First-principles data

- indium scandium oxide In3ScO6 (No. 146), +3% shear strain between [1-100] and [11-20]: GGA-PBE computed lowest direct bandgap 2.141 eV
- K2TaNbO6 (Fm-3m): HSE06@PBE computed lowest direct bandgap 3.668 eV
- ordered Hf0.25Ti0.75O2 (No. 6), +1% biaxial strain in the (001) plane: HSEsol computed lowest direct bandgap 4.652 eV
- theta-Al2O3 (C2/m): DFT-LDA computed lowest direct bandgap 4.870 eV; vs experiment: Al2O3 (α (sapphire), R-3c): band gap = 8.8 eV
- Cs3RbLi2In2Br12 (No. 160), on the lattice of Cs3RbLi2In2Cl12: rev-vdW-DF2 computed lowest direct bandgap 2.289 eV
- PbFCl-type ZrOS, -3% uniaxial strain along [110], other dimensions held: PBE0 computed lowest direct bandgap 2.074 eV
- intermetallic KMgBi (No. 129), +1.5% shear strain between [100] and [001]: r²SCAN0 computed lowest direct bandgap 1.870 eV; vs experiment: unstrained KMgBi (P4/nmm): band gap = 0.02 eV (single crystal, 5.2 K, scanning tunnelling spectroscopy)
- fluorite-type SiO2: PBE0@PBE computed lowest direct bandgap 4.388 eV; vs experiment: SiO2 (P42/mnm): optical gap = 8.75 eV (single crystal, 290 K, optical absorption threshold)
- Bi2Sb2SeTe5 (No. 160), -2.25% biaxial strain in the (0001) plane, other dimensions held: PBE+D3(BJ) (remark: doubtful: the gap is so narrow that the bands may be crossed or inverted) computed lowest direct bandgap 0.086 eV
- In2GaPAs2 (No. 8): HSE06@PBE computed lowest direct bandgap 0.817 eV
- Mg3Y2As4 (P-43m), -0.75% biaxial strain in the (001) plane: HSE06@PBE computed lowest direct bandgap 2.352 eV
- scandium lead zirconium oxide Sc2PbZrO6 (No. 31), +4.5% uniaxial strain along [100], other dimensions held: GGA-PBE computed lowest direct bandgap 3.229 eV
- lead hafnium zirconium selenide Pb3HfZr2Se9 (No. 156), at 1 GPa: B3LYP computed lowest direct bandgap 1.448 eV
- copper tungsten sulfide Cu2WS4, two-dimensional crystal, +4% uniaxial strain in its plane, at right angles to a shortest lattice vector: HSE computed lowest direct bandgap 2.841 eV
- PbSiP2 (P3m1): r²SCAN+rVV10 computed lowest direct bandgap 1.091 eV
- WSSe (No. 156), +1.6% biaxial strain in the (0001) plane: HSE06@PBE computed lowest direct bandgap 1.532 eV; vs experiment: WSSe (alloy, P63/mmc): optical gap = 1.77 eV (1 layer, micro-photoluminescence peak)